InGaPAs (Pm), 1 + 1 superlattice by CHGNet 0.3.0+D3(BJ) (machine-learned potential) => volume per atom 23.7 Å^3/atom
BiSbSeTe<sub>2</sub>, sheet, two layers, turned 180°, Te over Bi by PBE+D3 (remark: doubtful) => VBM depth below vacuum 5.79 eV
MoSeTe, sheet, two layers, parallel, Se over a hollow by PBE+D3(BJ) (remark: doubtful) => EA 3.41 eV
Hf<sub>6</sub>AlSn intermetallic (Pm-3) by rSCAN => computed band gap E<sub>g</sub> 0.00 eV
MgLaScO<sub>4</sub> (magnesium lanthanum scandium oxide) (I4mm), 1 + 1 superlattice by PBEsol => ΔE<sub>f</sub> -3.07 eV per atom
WSeS (P-6m2), 2 + 2 superlattice by GFN1-xTB (tight binding) => G<sub>VRH</sub> 39.55 GPa, polycrystalline Young's modulus (Hill) 97.12 GPa, Poisson's ratio (Hill) 0.228
Hg2SeS (P3m1) by PBE => density 7.351 g/cc, mean nearest-neighbor separation 2.630 Å, length of lattice vector a 4.337 Å, c-axis length 7.104 Å, mean bond length at the S site for 4-fold coordination 2.622 Å
LuTlPI, sheet, two layers, turned 180°, Tl over Lu by rVV10 (remark: doubtful) => VBM depth below vacuum 5.47 eV
MgCdO2 (P-4m2) by PBE+D3 (remark: doubtful: it includes the strain energy of another functional's geometry) => ΔE<sub>f</sub> -1.76 eV per atom
HfNbN<sub>2</sub> (hafnium niobium nitride) (P-6m2) by PET-OMat-S (machine-learned potential) => G<sub>VRH</sub> 149.6 GPa, polycrystalline Young's modulus (Hill) 382.5 GPa, C<sub>11</sub> 516.7 GPa, C<sub>12</sub> 182.8 GPa, C<sub>13</sub> 166.1 GPa, C<sub>33</sub> 529.6 GPa
Bi<sub>2</sub>SeTe<sub>2</sub>, sheet, two layers, parallel, Te over Se by LDA => adhesion energy between the two layers 0.114 J m-2
NbSF<sub>2</sub> (P4/mmm) by PET-MAD-S 1.6 (machine-learned potential) => ΔE<sub>f</sub> -2.27 eV per atom
PdBr<sub>2</sub> (palladium bromide) (R-3m) by vdW-DF-cx (remark: doubtful) => density of states within about 0.4 eV of the Fermi energy 1.287 states/eV per atom
SiSSe, sheet, two layers, turned 180°, Se over Se by PBE+D3(BJ) (remark: doubtful) => VBM depth below vacuum 5.87 eV
ScVSiGe (P2<sub>1</sub>), 2 + 2 superlattice by WC => volume per atom 15.8 Å^3/atom
ScTlSe2 (R-3m) by PBEsol => length of lattice vector a 3.896 Å, c-axis length 22.74 Å, density 6.788 g/cc, mean nearest-neighbor separation 2.830 Å, mean bond length at the Se site for 3-fold coordination 2.704 Å; vs measured: a = 3.937, c = 23.194 Å (powder)
In<sub>2</sub>PSb (P-4m2) by PBEsol => volume per atom 29.8 Å^3/atom
TaHfVC<sub>2</sub> (tantalum hafnium vanadium carbide) (R3m) by PBEsol (remark: doubtful) => density of states within about 0.4 eV of the Fermi energy 0.386 states/eV per atom
Sc2In2AlGaN6 (Cm), 1 + 1 superlattice by PBE => mean bond length at the Al site for 4-fold coordination 1.907 Å, mean bond length at the Ga site for 4-fold coordination 1.984 Å
BaLaAl<sub>2</sub>Si<sub>2</sub> (barium lanthanum aluminum silicide) (P6/mmm), 2 + 2 superlattice by PBEsol => density of states within about 0.4 eV of the Fermi energy 0.531 states/eV per atom
Ge<sub>2</sub>SSe (Cm) by LDA (remark: doubtful: the gap is so narrow that the bands may be inverted) => directionally averaged hole effective mass (harmonic mean) 0.269 mₑ
GdScO<sub>3</sub> (gadolinium scandium oxide) (P-3m1), 4 + 4 superlattice by PBE (remark: doubtful) => electron effective mass m* 8.33 mₑ
V<sub>3</sub>Mn<sub>3</sub>Pb<sub>2</sub> intermetallic (P-6m2) by PBEsol => ΔE<sub>f</sub> 0.25 eV per atom
Ni<sub>2</sub>MnFe intermetallic (P-6m2), 1 + 1 superlattice by PW91 => volume per atom 11.0 Å^3/atom